{"formula": "tetragonal Ba2SbO4", "sg": "No. 139", "xc": "GGA-PBEsol", "bulk modulus B [GPa]": 106}
{"formula": "rhombohedral lithium erbium selenide LiErSe2", "sg": "No. 166", "xc": "r²SCAN", "bulk modulus B [GPa]": 46}
{"formula": "cubic Al8SiSb6Te", "sg": "No. 216", "xc": "r²SCAN", "bulk modulus B [GPa]": 56}
{"formula": "monoclinic silver gold iodide AgAuI2", "sg": "No. 9", "xc": "r²SCAN", "bulk modulus B [GPa]": 8}
{"formula": "monoclinic zinc beryllium selenide ZnBe2Se3", "sg": "No. 9", "xc": "r2SCAN+rVV10", "bulk modulus B [GPa]": 76}
{"formula": "germanane (GeH)", "sg": "No. 164", "xc": "r2SCAN+rVV10", "bulk modulus B [GPa]": 24}
{"formula": "rhombohedral rhenium copper arsenide Re3Cu3As4", "sg": "No. 148", "xc": "r²SCAN", "bulk modulus B [GPa]": 141}
{"formula": "NaSc3S4", "sg": "P63mc", "xc": "r2SCAN+rVV10", "bulk modulus B [GPa]": 76}
{"formula": "rhombohedral WBO3", "sg": "No. 167", "xc": "r2SCAN+U", "bulk modulus B [GPa]": 197}
{"formula": "tetragonal ordered Ga0.2Al0.8", "sg": "No. 139", "xc": "r²SCAN", "bulk modulus B [GPa]": 85}
{"formula": "tetragonal Ta4NbRe3 intermetallic", "sg": "No. 123", "xc": "GGA-PBEsol", "bulk modulus B [GPa]": 273}
{"formula": "La3Ge4Si2N11", "sg": "P4bm", "xc": "r²SCAN", "bulk modulus B [GPa]": 129}
{"formula": "orthorhombic cesium copper tungsten oxide Cs2Cu2W3O12", "sg": "No. 19", "xc": "r2SCAN+U", "bulk modulus B [GPa]": 33}
{"formula": "tetragonal FeCo3Ga4 intermetallic", "sg": "No. 123", "xc": "r²SCAN", "bulk modulus B [GPa]": 159}
{"formula": "β-MnO2", "sg": "No. 136", "xc": "r²SCAN", "bulk modulus B [GPa]": 256, "experiment": "bulk modulus = 260 GPa (pyrolusite, isothermal)"}
{"formula": "orthorhombic cesium indium iodide CsInI2", "sg": "No. 62", "xc": "r2SCAN+rVV10", "bulk modulus B [GPa]": 12}
{"formula": "mullite-type Bi2Ga4O9", "xc": "r²SCAN", "bulk modulus B [GPa]": 104, "experiment": "bulk modulus = 102 GPa (synchrotron powder XRD in diamond anvil cell)"}
{"formula": "InGaTeSe", "sg": "R3m", "xc": "r²SCAN", "bulk modulus B [GPa]": 19}
{"formula": "rhombohedral Li2Y2MgHfZr2N7", "sg": "No. 160", "xc": "r²SCAN", "bulk modulus B [GPa]": 176}
{"formula": "rhombohedral Li4C4Bi", "sg": "No. 166", "xc": "r²SCAN", "bulk modulus B [GPa]": 70}
{"formula": "tetragonal indium sulfide In4S5", "sg": "No. 87", "xc": "r2SCAN+rVV10", "bulk modulus B [GPa]": 68}
{"formula": "rhombohedral AuSiAs", "sg": "No. 160", "xc": "r²SCAN", "bulk modulus B [GPa]": 73}
{"formula": "CuMnS2", "sg": "I-42d", "xc": "r²SCAN", "bulk modulus B [GPa]": 74}
{"formula": "monoclinic Sr2GeI2", "sg": "No. 11", "xc": "r2SCAN+rVV10", "bulk modulus B [GPa]": 28}
{"formula": "rhombohedral Na3CaFe2(PO4)3", "sg": "No. 167", "xc": "r2SCAN+U", "bulk modulus B [GPa]": 106}
{"formula": "TiRuAl2Si2", "sg": "F222", "xc": "r²SCAN", "bulk modulus B [GPa]": 159}
{"formula": "trigonal thorium aluminum carbide ThAl4C4", "sg": "No. 164", "xc": "r²SCAN", "bulk modulus B [GPa]": 154}
{"formula": "tetragonal Sr4Sb2Se", "sg": "No. 122", "xc": "r2SCAN+rVV10", "bulk modulus B [GPa]": 36}
{"formula": "triclinic SbSeS5", "sg": "No. 1", "xc": "r2SCAN+rVV10", "bulk modulus B [GPa]": 9}
{"formula": "trigonal SrC3Br", "sg": "No. 164", "xc": "r²SCAN", "bulk modulus B [GPa]": 49}
{"formula": "AcMg2Cd4", "sg": "I4/mmm", "xc": "r²SCAN", "bulk modulus B [GPa]": 51}
{"formula": "monoclinic thorium zirconium selenide ThZrSe6", "sg": "No. 6", "xc": "r2SCAN+rVV10", "bulk modulus B [GPa]": 34}